DFT results

## yttrium boride YB12 (Fm-3m)
PBEsol+SOC results
atomic volume: 8.0 Å³ per atom
experiment: volume 8.11 Å³/atom (diffraction)

## Sn4HgSeTe4 (I4mm)
r2SCAN results
atomic volume: 30.6 Å³ per atom

## Si-V, started as Cmcm
r2SCAN results
atomic volume: 14.9 Å³ per atom
experiment: Si (Fd-3m): volume 20.02 Å³/atom (300 K, diffraction)

## SSeTe2Zn4 (Cm)
Stillinger-Weber (force field) results
atomic volume: 24.9 Å³ per atom